Simulation summary

DD-RSH-CAM predicts that C$_{14}$H$_{18}$Au$_{2}$Cl$_{4}$N$_{2}$ (space group C2/m, #12) ((001) plane strained biaxially by +1.5%) has a computed band gap of 4.0 eV.
HSE06 hybrid DFT predicts that BeCd$_{4}$S$_{5}$ (space group I-4, #82) ((001) plane strained biaxially by +2.25%) has a computed band gap of 2.5 eV.
When unstrained NbB2 (P6/mmm) is measured, the band gap is 0 eV (a metal, no gap). HSE06 hybrid DFT predicts that hexagonal niobium diboride ((10-10) plane strained biaxially by +1.2%) has a computed band gap of 0.0 eV.
r2SCAN+rVV10 predicts that BaTa$_{4}$C$_{6}$ (space group P4/mmm, #123) ([110] axis strained uniaxially by +2%) has a computed band gap of 0.0 eV.
DFT (PBEsol) gives AuInSTe (space group R3m, #160) a computed band gap of 0.0 eV.
r2SCAN meta-GGA gives MnFe2PtNi2 (space group Pmmm) a computed band gap of 0.0 eV.
Experiment gives unstrained Cu2ZnGeSe4 (phase not stated) a band gap of 1.63 eV (direct). DFT (PBEsol) predicts that copper zinc germanium selenide (Cu$_{2}$ZnGeSe$_{4}$) (space group Pmn2$_{1}$, #31) ((100) plane strained biaxially by +1.6%) has a computed band gap of 0.0 eV.
Measurements on ZnS (P63mc) find a band gap of 3.85 eV (4H). PBEsol+D3 predicts that 4H-zinc sulfide (space group P6$_{3}$mc, #186) has a computed band gap of 2.2 eV.
r2SCAN+SOC predicts that BaZnHgGa$_{2}$ (space group Imm2, #44) has a computed band gap of 0.0 eV.
DD-r2SCANH predicts that C2H3P (space group Cmc21) (at 3 GPa) has a computed band gap of 4.7 eV.
DFT-LDA gives Fe$_{3}$CoSi$_{4}$ (space group R3, #146) a computed band gap of 0.0 eV.
DFT-LDA predicts that Cs$_{2}$Pb$_{2}$STe$_{2}$ (space group C2/m, #12) has a computed band gap of 0.8 eV.
HSE06 hybrid DFT gives CdGa4S7 (space group C2/c) a computed band gap of 2.1 eV.
LAK gives PdPt$_{4}$ (space group C2/m, #12) a computed band gap of 0.0 eV.
Experiment gives unstrained Cu3AsS4 (Pmn21) a band gap of 1.24 eV. r2SCAN+D4 predicts that Cu$_{3}$AsS$_{4}$ (space group P-43m, #215) (uniaxial strain ∥ [001]: +3%, transverse dimensions constant) has a computed band gap of 0.0 eV.
HSE06 hybrid DFT predicts that LiScNbCoCu$_{2}$Al$_{3}$ (space group Pm, #6) has a computed band gap of 0.0 eV.
HSE06 hybrid DFT predicts that Hf3Zr2VN6 (space group P3m1) (+2% biaxial strain in the (0001) plane, other dimensions held) has a computed band gap of 0.0 eV.
TASK predicts that Mg$_{2}$Zn$_{2}$SeTe$_{3}$ (space group P-4m2, #115) has a computed band gap of 3.2 eV.
LAK gives TiSi$_{3}$TaC$_{5}$ (space group P3m1, #156) a computed band gap of 0.0 eV.
HISS gives Sc$_{4}$SbTe$_{4}$ (space group C2/m, #12) ([001] axis strained uniaxially by -1%) a computed band gap of 0.0 eV.
r2SCAN meta-GGA gives Mg$_{2}$ScZn (space group I4/mmm, #139) a computed band gap of 0.0 eV.
DFT-LDA predicts that In$_{2}$NSb (space group R3m, #160) has a computed band gap of 0.0 eV.
GAM gives Au2Sn3Pb (space group P42/mcm) a computed band gap of 0.0 eV.
DFT (PBEsol) gives Sn2MgO3 (space group Pmn21) (+2% biaxial strain in the (001) plane) a computed band gap of 1.1 eV.